Simulation summary

According to DFT (PBEsol), tetragonal Al4Ni3Ru2Nb (space group No. 99) has a DOS near EF (about ±0.2 eV) of 0.581 states/eV per atom.
According to HSE06 hybrid DFT, trigonal AlIn3P2As2 (space group No. 156) has a computed minimum direct band gap of 1.172 eV.
At the PET-OMat-S (machine-learned potential) level, triclinic MnNaPO5 (space group No. 2) (sheared by +3% between the [001] and [010] axes) shows a strain energy of 0.957 meV atom⁻¹ and a stress in shear of 0.952 GPa.
At the MACE-MPA-0 (machine-learned potential) level, rhombohedral Hf5CN4 (space group No. 166) shows a bulk modulus B0 of 274 GPa.
According to PET-MAD-S 1.6 (machine-learned potential), tetragonal PdRuHf2P2 (space group No. 122) has a shear modulus (VRH average) of 45.31 GPa, a Young's modulus E in the Hill approximation of 125.2 GPa, a C11 of 211.6 GPa, a C12 of 160.1 GPa, a C13 of 152.9 GPa and a C33 of 224.6 GPa.
At the rev-vdW-DF2 level, trigonal Ga5AlN5As (space group No. 156) (P = 3 GPa) shows an atomic volume of 12.8 Å³ per atom.
According to r2SCAN+D4, triclinic C2H6N10O2 (space group No. 2) ((001)-plane biaxial strain: +1%) has a directionally averaged hole effective mass (harmonic mean) of 4.905 m₀, a strain energy of 0.308 meV atom⁻¹ and a half-trace of the in-plane stress tensor (compression negative) of 0.543 GPa.
At the r2SCAN meta-GGA level, tetragonal Ca4Zn2N2BiSb (space group No. 123) (P4/mmm ordering, 100% unlike pairs) shows a theoretical density of 5.275 g cm⁻³ and a mean NN distance of 2.458 Å.
At the r2SCAN meta-GGA level, Cu2CaSiSSe3 (space group Cm) shows a theoretical density of 4.371 g cm⁻³, a mean NN distance of 2.295 Å, a unit-cell edge length a of 8.853 Å, a cell parameter along the b axis of 8.352 Å, a lattice parameter c of 6.453 Å and a conventional-cell β of 132.3 deg.
At the DFT (PBEsol) level, orthorhombic Ti2ZrBa3O9 (space group No. 25) ((010)-plane biaxial strain: +1%) shows a computed bandgap energy of 2.14 eV.
At the PET-OMat-S (machine-learned potential) level, orthorhombic ZnNi2Y (space group No. 51) shows a shear modulus (VRH average) of 44.79 GPa, a Young's modulus E in the Hill approximation of 115.9 GPa, a Poisson's ratio (Hill) of 0.293, a longitudinal acoustic velocity (polycrystalline average) of 4.680 km/s, a shear sound speed (polycrystalline) of 2.531 km/s and a θD from the mean sound velocity of 332.9 K.
According to MGGAC, rhombohedral ZnFeLa2O6 (space group No. 148) has a computed bandgap energy of 0.00 eV.
According to HSE06 hybrid DFT, fergusonite YNbO4 (space group C2/c) (+3.38% shear strain between [100] and [010]) has a computed minimum direct band gap of 5.462 eV, a directionally averaged hole effective mass (harmonic mean) of 1.725 m₀, a strain energy of 2.465 meV atom⁻¹ and a stress in shear of 1.867 GPa. In experiments on unstrained YNbO4 (monoclinic fergusonite, C2/c), the band gap is 4.55 eV (powder, UV-vis diffuse reflectance).
At the r2SCAN meta-GGA level, tetragonal Ga2Ni3IrCo2 (space group No. 115) ((001)-plane biaxial strain: +1.5%) shows a computed bandgap energy of 0.00 eV.
At the HSE06+D3(BJ) level, trigonal Pt2TiSe3Te3 (space group No. 157) ((0001)-plane biaxial strain: -1.2%) shows a computed minimum direct band gap of 0.711 eV.
According to SevenNet-0 (machine-learned potential), orthorhombic AlCo2Nb2 (space group No. 71) has a heat of formation of -0.30 eV/atom.
According to PET-OMat-S (machine-learned potential), monoclinic TiHfSe4 (space group No. 8) (remark: doubtful: it includes the strain energy of another functional's geometry) has a configurational energy (C2/m ordering taken as zero) of 0.793 meV atom⁻¹.
At the RPA@r2SCAN level, trigonal AlOsKH6 (space group No. 149) shows a heat of formation of -0.22 eV/atom.
At the DFT (PBEsol) level, rhombohedral Rh3Li2NaSe6 (space group No. 148) (remark: doubtful) shows an ε(0) of 22.6.
According to HSE06 hybrid DFT, orthorhombic In2B2N3P (space group No. 44) has a computed bandgap energy of 0.97 eV.
According to DFT (PBEsol), beta-tridymite SiO2 (space group No. 194) (sheared by +0.75% between the [11-20] and [0001] axes) has an electron band mass of 0.58 m₀. In experiments on SiO2 (amorphous), the electron mass is 0.5 m_e (film, tunnelling effective mass, thermally grown thin oxide, Fowler-Nordheim tunnelling).
According to RPA@r2SCAN, tetragonal ZnPd2Mg (space group No. 123) (P4/mmm ordering, 67% unlike pairs) (remark: doubtful: the cells may differ in a second way, such as a distortion that only some of them made, so their differences needn't come from the stated change) has a configurational energy (Fm-3m ordering taken as zero) of -8.723 meV atom⁻¹.
At the HSE06 hybrid DFT level, tetragonal Al8V (space group No. 139) shows a DOS near EF (about ±0.2 eV) of 0.399 states/eV per atom, a spin polarization near EF of 0.03 % and a maximum spin magnetic moment on a single atom of 2.212 μ_B.
At the SevenNet-l3i5 (machine-learned potential) level, trigonal CuNi2Co7 (space group No. 156) shows a bulk modulus B0 of 172 GPa.